Calculated properties

Within MACE-MPA-0 (machine-learned potential), the (110) NiCuAl surface (I4mm) (film thickness 4.1 Å) is found to have a surface energy per unit area of 1.38 J/m2. Within DFT-PBEsol, the (110) MgTiCuIn surface (P4mm) (film thickness 10.7 Å) is found to have a work function φ of 4.06 eV. ordered InTe$_{0.5}$S$_{0.5}$ (Ima2) was studied in PET-MAD-S 1.6 (machine-learned potential) (remark: doubtful: the cell and its end members may not have kept one structure), where its E$_{mix}$ (ref. InTe and InS, both I4/mcm) equals 26.68 meV/atom. Within DFT (r2SCAN), Zn$_{2}$CdInGa$_{2}$ (P4mm) is found to have a mean atomic volume of 19.1 Å³/atom. Within DFT-PBEsol, the (100) surface of Ni3Sn (I4/mmm) (3.8 Å film) (remark: doubtful: the average over energy may be far from the value at the Fermi level itself, and can even change the other way) is found to have an electronic density of states near the Fermi level (within about 0.2 eV) of 1.456 states/eV per atom. Co$_{5}$NiPt$_{2}$ (Amm2) was studied in N12, where its electronic density of states near the Fermi level (within about 0.4 eV) equals 1.194 states/eV per atom, its spin polarisation of the electronic states near the Fermi level equals -63.06 % and its maximum spin magnetic moment on a single atom equals 1.685 μB. Within optB88-vdW, the (101) HfMo$_{2}$Ga$_{2}$ surface (P4/mbm) (film thickness 10.6 Å) is found to have an electronic density of states near the Fermi level (within about 0.2 eV) of 0.584 states/eV per atom. Within rVV10, an atomically thin sheet of ordered Hf$_{0.5}$Zr$_{0.5}$SeTe (Pm) (1-layer slab) is found to have an electronic density of states near the Fermi level (within about 0.2 eV) of 0.234 states/eV per atom. the (100) Fe$_{8}$Co surface (I4/mmm) (film thickness 8.4 Å) was studied in PBEsol+DMFT, where its maximum long-time d-shell magnetic moment in the paramagnetic phase equals 2.735 μB and its maximum equal-time d-shell moment equals 2.890 μB. Substitutional Nb on the Ta site in Ti$_{2}$TaSi$_{6}$ (C222) (on 1 of 4 sublattice sites) was studied in DFT-PBEsol, where its electronic density of states near the Fermi level (within about 0.4 eV) equals 0.321 states/eV per atom. Within DFT (LDA), the (001) Y$_{2}$Zr$_{2}$N$_{3}$ surface (C2/m) (film thickness 11.1 Å) (remark: doubtful: it includes the strain energy of another functional's geometry) is found to have a surface energy per unit area of 1.98 J/m2. Within DFT (LDA), FeCuSb$_{2}$Te$_{2}$ (Pmc2$_{1}$) (remark: not the ground state) is found to have a magnetic moment per atom of 0.39 μB per atom. Within DFT (r2SCAN), the (100) ZrAu$_{3}$ surface (Pmmn) (film thickness 12.0 Å) is found to have an avg. NN distance r$_{NN}$ of 2.836 angstrom, a film thickness t from the outermost nuclear positions of 9.822 angstrom and a smallest interatomic separation of 2.787 angstrom. Within HSE03, the (10$\bar{1}$0) IrNi$_{5}$ surface (P$\bar{6}$2m) (film thickness 15.0 Å) is found to have a magnetic moment per atom of 0.91 μB per atom. Fe$_{2}$Co$_{2}$Al (R$\bar{3}$m) was studied in MACE-MPA-0 (machine-learned potential), where its elastic stiffness coefficient c$_{44}$ equals 87.82 GPa, its Poisson's ratio (Voigt–Reuss–Hill average) equals 0.290, its longitudinal acoustic velocity (polycrystalline average) equals 6.826 km/s, its transverse acoustic velocity v$_{T}$ in polycrystalline form equals 3.713 km/s and its Debye temperature from elastic constants equals 542.5 K. Within mBEEF, substitutional Pb on the Sn site in Sr$_{2}$Pt$_{4}$Ga$_{3}$Sn (P$\bar{4}$m2) (on 1 of 4 sublattice sites) is found to have an electronic density of states near the Fermi level (within about 0.4 eV) of 0.455 states/eV per atom. Within DFT (r2SCAN), a (010) slab of CdGeN$_{2}$ (slab thickness of about 14 Å, indexed in the ordered cell, Cd atoms nearest the surface replaced with Zn) is found to have an ionization potential (IP) of 6.34 eV. Within DFT-PBEsol, Sn$_{2}$BiSbTe$_{5}$ (Cm) is found to have a mean atomic volume of 33.0 Å³/atom. Ti$_{6}$As$_{2}$O (C2/m) was studied in DFT (LDA), where its electronic density of states near the Fermi level (within about 0.4 eV) equals 0.747 states/eV per atom. Cs$_{4}$CrTe$_{4}$ (I$\bar{4}$2m) was studied in MACE-MPA-0 (machine-learned potential) (remark: without LO-TO splitting), where its maximum zone-center phonon frequency (no LO-TO splitting) equals 250 cm-1. Substitutional Cd on the Ga site (site 1 of 3) in ordered In$_{0.25}$Ga$_{0.75}$As$_{0.75}$Sb$_{0.25}$ (R3m) (on 1 of 12 sublattice sites) was studied in BEEF-vdW, where its electronic density of states near the Fermi level (within about 0.4 eV) equals 0.093 states/eV per atom. The (110) surface of MgZrZn2 (Fm-3m) (11.5 Å film) was studied in DFT-PBEsol, where its electronic density of states near the Fermi level (within about 0.2 eV) equals 0.552 states/eV per atom. Na$_{2}$AgAsS$_{4}$ (I$\bar{4}$) was studied in r2SCAN+rVV10, where its effective mass of electrons equals 1.07 m_0. Substitutional vanadium on the Ti site in TiNb$_{3}$S$_{6}$ (P6$_{3}$22) (on 1 of 4 sublattice sites) was studied in DFT-PBEsol, where its electronic density of states near the Fermi level (within about 0.4 eV) equals 0.274 states/eV per atom, its spin polarisation of the electronic states near the Fermi level equals 68.95 %, its net μ$_{spin}$ per cell equals 5.056 μB and its maximum spin magnetic moment on a single atom equals 1.646 μB. As measured, LiNbO3 (R3c) has an optical gap of 3.83 eV (optical absorption). Within SOGGA11, ilmenite LiNbO$_{3}$ is found to have a calculated maximum gap around the Fermi energy of 4.165 eV and a calculated ε(lowest unoccupied) − ε(highest occupied) of 4.165 eV. Within r2SCAN+SOC, substitutional In on the Nb site in Nb$_{3}$Te (Pm$\bar{3}$n) (on 1 of 24 sublattice sites) is found to have an electronic density of states near the Fermi level (within about 0.4 eV) of 0.568 states/eV per atom. Within SCAN, the (001) NaHF$_{2}$ surface (Pnnm) (film thickness 10.3 Å) is found to have a CBM depth below vacuum of 1.13 eV. Substitutional Ge on the Ga site in ordered Ga$_{0.25}$Al$_{0.75}$P$_{0.75}$As$_{0.25}$ (Cm) (on 1 of 4 sublattice sites) was studied in r2SCAN+rVV10, where its calculated maximum gap around the Fermi energy equals 1.652 eV and its calculated ε(lowest unoccupied) − ε(highest occupied) equals 0.000 eV. Within hybrid DFT (HSE06), a neutral As vacancy (next to 3 Sc and 3 Y) in Y$_{5}$Sc$_{3}$As$_{8}$ (R$\bar{3}$m) (calculated in a cell of 32 atoms) (remark: doubtful) is found to have a net μ$_{spin}$ per cell of 0.000 μB and a maximum spin magnetic moment on a single atom of 0.000 μB. Within DFT (r2SCAN), the (110) surface of Pt5Ni4Cu (P4/mmm) (5.7 Å film) is found to have a magnetic moment per atom of 0.62 μB per atom. the (100) AgCuAl$_{2}$Se$_{4}$ surface (I$\bar{4}$2m) (film thickness 11.2 Å) was studied in hybrid DFT (HSE06), where its ionization potential (IP) equals 6.19 eV. Y$_{3}$Pt$_{2}$Ni (P4/mmm) was studied in DFT-PBEsol, where its formation enthalpy equals -0.89 eV/atom.